Compound  Symmetry  System  Method  Remark  Result  measured
magnesium silicon arsenide  R-3m  +3% biaxial strain in the (0001) plane  rSCAN  -  D(E) averaged from about 0.2 eV below to about 0.2 eV above E_F 0.472 states/eV per atom; Fermi-surface average of v_F 5.537 10⁵ m/s; ΔE vs. the undeformed cell 17.08 meV per atom; direction-averaged in-plane stress σ_ip (positive for tension) 4.364 GPa  -
strontium copper vanadium fluoride SrCuVF6  P-31c  -  PBE+U  -  largest atomic spin magnetic moment 1.990 μB  -
1T-titanium disulfide  P-3m1  -1% biaxial strain in the (0001) plane  GFN1-xTB (tight binding)  doubtful: it relaxed to a cell whose proportions differ from the given one's by over 8%  V/N 17.1 Å³ per atom  unstrained TiS2 (P-3m1): volume 19.14 Å³/atom (diffraction)
lithium gold chloride Li2AuCl3  P-3m1  -  GGA-PBEsol  -  volumetric mass density 4.882 g/cm³; average nearest-neighbour interatomic distance 2.589 Å; unit cell dimension a 3.669 Å; unit-cell edge length c 9.256 Å; mean bond length between the Li site and its 6 nearest neighbours 2.560 Å  -
bismuth arsenide Bi7As3  Cm  -1% biaxial strain in the (010) plane  GGA-PBE  doubtful  D(E) averaged from about 0.2 eV below to about 0.2 eV above E_F 0.139 states/eV per atom  -
CaCdCl4  -  sheet  PW91  -  EA 4.09 eV  -
intermetallic SrPtZn  Ima2  +0.8% biaxial strain in the (001) plane  SevenNet-l3i5 (machine-learned potential)  -  ΔE vs. the undeformed cell 0.788 meV per atom; direction-averaged in-plane stress σ_ip (positive for tension) 0.698 GPa  -
titanium vanadium oxide TiVO4  Pc  -  GGA-PBEsol  -  V/N 10.0 Å³ per atom  -